Calculated properties

AuNiSn8 [C222], (001)-plane biaxial strain: -1%; DFT (PBEsol); volume 23 Å3/atom
Ag2BaSeSiTe3 [Cmm2]; hybrid DFT (HSE06); volume 31 Å3/atom
FeMn3Sc2 [P6_3/mmc]; DFT (r2SCAN) (remark: doubtful); volume 14 Å3/atom
ordered La3In0.5Ga0.5 [P-6m2], at 2 gigapascals; DFT (r2SCAN); volume 30 Å3/atom
Cr3Ge2Mo3 [R32]; DFT (PBEsol); volume 13 Å3/atom
HgPbTe2 [C2]; MACE-MPA-0 (machine-learned potential); volume 33 Å3/atom
Cl2F3ISi [Cmce], at 1 gigapascals; r²SCAN+D3(BJ); volume 21 Å3/atom
beta-O, (0001)-plane biaxial strain: -1%; rVV10 (remark: doubtful: two programs disagree under rVV10); volume 17 Å3/atom
YScSe [P4/nmm]; SG4; volume 21 Å3/atom
Au2PRbSe4 [I222], (001)-plane biaxial strain: +0.75%; r²SCAN+SOC; volume 30 Å3/atom
AgGaHg2Te4 [I-42m]; DFT (r2SCAN); volume 33 Å3/atom
VO2 [Fm-3m]; DFT (r2SCAN); volume 9 Å3/atom [measured: VO2 (P21/c): volume = 9.84 Å³/atom (diffraction)]
BGa2In5N8 [P3m1]; GFN1-xTB (tight binding); volume 15 Å3/atom
Ga2Mn [P4/mmm]; DFT (PBEsol); volume 15 Å3/atom
Cu6F8Sr [R-3], (0001)-plane biaxial strain: +2.25%; MACE-MPA-0 (machine-learned potential); volume 13 Å3/atom
ordered Mo0.5W0.5Co2Ni [Cmmm]; DFT (r2SCAN); volume 11 Å3/atom
TaMoN [P4/nmm], at 1.5 GPa; BEEF-vdW; volume 12 Å3/atom [measured: TaMoN (P4/nmm) at ambient pressure: volume = 12.34 Å³/atom (diffraction)]
Ru3Mo3Ni2 [P4mm]; MS0; volume 13 Å3/atom
2H-CuGaO2; DFT (PBEsol); volume 11 Å3/atom [measured: CuGaO2 (R-3m): volume = 11.32 Å³/atom (diffraction)]
As2Bi4O3 [P-3m1]; rVV10; volume 22 Å3/atom
Sc5Co4Ge [P4/mmm]; hybrid DFT (HSE06); volume 17 Å3/atom
Al4Cu2Fe [R-3m], R-3m chemical order, 50% hetero-pairs; DFT (PBEsol); volume 14 Å3/atom
BaNbS3 [Pm-3m], +0.5% biaxial strain in the (001) plane; AM05; volume 23 Å3/atom
AgBC4PN3 [R3m], -2.4% uniaxial strain along [11-20]; DFT (PBEsol); volume 20 Å3/atom
FeCoPtPd [Pmmm]; DFT (PBEsol); volume 13 Å3/atom
AlIrLiNb [F-43m]; DFT (PBEsol); volume 14 Å3/atom
LuOSbZn [P4/nmm]; MACE-MPA-0 (machine-learned potential) (remark: doubtful: it relaxed to a cell whose proportions differ from the given one's by over 8%); volume 19 Å3/atom
CoTeCl [C2/m]; r²SCAN+rVV10; volume 21 Å3/atom
C26H16O2 [P2_1/c], at 1.5 gigapascals; PET-OMat-S+D3(BJ) (machine-learned potential); volume 9 Å3/atom [measured: C26H16O2 (P21/c) at ambient pressure: volume = 10.26 Å³/atom (296 K, diffraction)]
BaSeI [Immm]; PET-MAD-S 1.6 (machine-learned potential); volume 42 Å3/atom
Al4As3Ga2P3 [Pm], (001)-plane biaxial strain: -1.5%; MACE-MPA-0+D3(BJ) (machine-learned potential); volume 21 Å3/atom
Hg2SSe2Zn [P3m1], at 1.5 gigapascals; MS-B86bl; volume 21 Å3/atom